DFT results

Q: What does r²SCAN give for Ca3Pd4As4 in Pmmm?
A: The interband contribution to ε2 at 0.5 eV is 41, the interband contribution to ε2 at 0.75 eV is 28, the interband contribution to ε2 at 1 eV is 19, the interband contribution to ε2 at 1.25 eV is 17, the interband contribution to ε2 at 1.5 eV is 14 and the interband contribution to ε2 at 2 eV is 10.

Q: What does r²SCAN give for tetragonal Na3PO4?
A: The minimum phosphorus–oxygen bond distance d_min is 1.54 Å and the minimum sodium–oxygen bond distance d_min is 2.21 Å.

In the lab, CeNbO4 (C2/c) shows an electronic permittivity of 4.38 (polycrystal, oscillator fit to infrared reflectivity).
Q: What does r2SCAN+U shifted to the HSE06 gap give for fergusonite CeNbO4?
A: The long-wavelength index of refraction is 2.07, the electronic part of the relative permittivity (εel) is 4.29, the n(589 nm) is 2.12, the long-wavelength Δn is 0.077, the birefringence at 589 nm is 0.082 and the reciprocal dispersive power is 29.

Task: estimate the HSE result for Ag2MgMnO4 in P2/m.
Answer: computed bandgap 1.69 eV